First-principles data

Zr2LaBaO6 (#123) by GGA-PBEsol → E_form -3.3 eV/atom
Ca2Ge (Fm-3m) by r²SCAN → calculated minimum direct band gap 0.830 eV
V4Ti2CN5 (#156) by PET-OMat-S (machine-learned potential) → bulk modulus B0 310 GPa
Mg4SSe3 (#221) by r²SCAN → a 5.400 Å, volumetric mass density 3.861 g/cm^3, average nearest-neighbour interatomic distance 2.700 Å, smallest first-neighbour distance of magnesium 2.700 Å, first-shell Mg bond distance (max.) 2.700 Å
TlPt5 (#65) by HISS → calculated bandgap energy 0.0 eV
GaAlInB2N5 (Cm) by HSE → calculated bandgap energy 3.2 eV
Ba4H4AtCl3 (#107) by PET-MAD-S 1.6 (machine-learned potential) → vt (polycrystal) 1.485 km s⁻¹, Debye temperature ΘD from the average sound velocity 165.2 K
YScN2 (#99) by HSE → E_form -1.9 eV/atom
LiCdSeI (R3m), on the lattice of LiHgSeI by evGW0@r2SCAN → calculated bandgap energy 2.8 eV
Cs2GeCl5I (#107) by BEEF-vdW → Debye temperature ΘD from the average sound velocity 123.1 K
GaAl3As3Bi (#160) by HSE → calculated bandgap energy 0.9 eV
LiAu2ZnAl (P3m1), on the lattice of MgAu2ZnAl by PBEsol+D3(BJ) → calculated bandgap energy 0.0 eV
Y3NO3 (#166) by LDA → electron band mass 0.55 m0
Ru2PtCuAl4 (C222) by GGA-PBEsol → density of states within about 0.2 eV of the Fermi energy 0.603 states/eV per atom, polycrystalline shear modulus in the Voigt-Reuss-Hill approximation 73.13 GPa, Young's modulus (Voigt–Reuss–Hill average) 194.3 GPa, Poisson's ratio (Voigt–Reuss–Hill average) 0.329, isotropic aggregate VP 5.738 km s⁻¹, vt (polycrystal) 2.899 km s⁻¹
Cd3CaF8 (#221) by HSE → calculated bandgap energy 5.7 eV
YGaO3 (R3c) by r²SCAN → volumetric mass density 6.094 g/cm^3, average nearest-neighbour interatomic distance 2.007 Å, a 5.411 Å, lattice parameter c 13.32 Å, average distance from Ga to its 6 nearest neighbors 1.989 Å, average distance from Y to its 6 nearest neighbors 2.325 Å
InS (#58), (001) plane strained biaxially by +1.6% by HSE (remark: doubtful: the result may owe much to the strain of another method's geometry) → calculated minimum direct band gap 2.471 eV; vs lab value: unstrained InS (orthorhombic, Pnnm): smallest direct gap = 2.58 eV (single crystal, 10 K, optical absorption)
half-Heusler ScNiSb (F-43m) by PET-OMAD-S (machine-learned potential) → polycrystalline shear modulus in the Voigt-Reuss-Hill approximation 62.90 GPa, Young's modulus (Voigt–Reuss–Hill average) 158.1 GPa, elastic stiffness constant C11 197.0 GPa, elastic stiffness constant C12 63.80 GPa, elastic stiffness constant C44 60.54 GPa, frequency of the highest optical mode at Γ in the computed cell 254.6 cm-1
Rb2Sb2STe2Se (#1) by LDA → average volume per atom 35 A^3/atom
TaScBa2O6 (#123) by MACE-MPA-0 (machine-learned potential) → average volume per atom 14 A^3/atom
ScMgNO (#123), uniaxial strain ε = +1.2% along [001] by SCAN → calculated minimum direct band gap 1.243 eV
Al4Ga3ScN8 (#156) by GGA-PBEsol → Debye temperature ΘD from the average sound velocity 675.6 K
Lu2Ba3O7 (#139), under 3 GPa pressure by r²SCAN → lowest ω_opt(Γ) (< 0 if imaginary) 60.98 cm-1
RhCuIr2Ba2B4 (#21) by SCAN+rVV10 → average volume per atom 17 A^3/atom
NiSi2 (Fm-3m), +3% uniaxial strain along [110] by r²SCAN → density of states within about 0.2 eV of the Fermi energy 0.271 states/eV per atom, avg. Fermi velocity vF 6.604 10⁵ m/s, ħω_p (directional average) 5.426 eV, direction-averaged resistivity scaling figure of merit (ρ0λ) 13.75 10⁻¹⁶ Ω m², strain energy 4.937 meV atom⁻¹, axial stress under uniaxial loading (tensile positive) 4.383 GPa; vs lab value: unstrained NiSi2 (Fm-3m): plasma energy = 4.6 eV (Drude fit to optical constants)
Mo6B3C (#38) by GGA-PBEsol (remark: without LO-TO splitting) → highest Γ-point phonon frequency 587 cm-1
2H-AlAuO2 by GGA-PBEsol → calculated bandgap energy 0.7 eV
ZnMg2I6 (#12) by HSE06+D3 → mean bond length between the Zn site and its 6 nearest neighbours 2.860 Å
CdCsSb (#194) by TM → average volume per atom 39 A^3/atom
Ta3Cu2 (I4/mmm), at 4 GPa by EAM (force field) → lowest ω_opt(Γ) (< 0 if imaginary) 89.22 cm-1
SrAg6F8 (R-3) by GGA-PBEsol → calculated minimum direct band gap 0.815 eV
Co2SbAsS2 (#4), uniaxial strain ε = +3% along [001] by GGA-PBEsol → lowest ω_opt(Γ) (< 0 if imaginary) 120.9 cm-1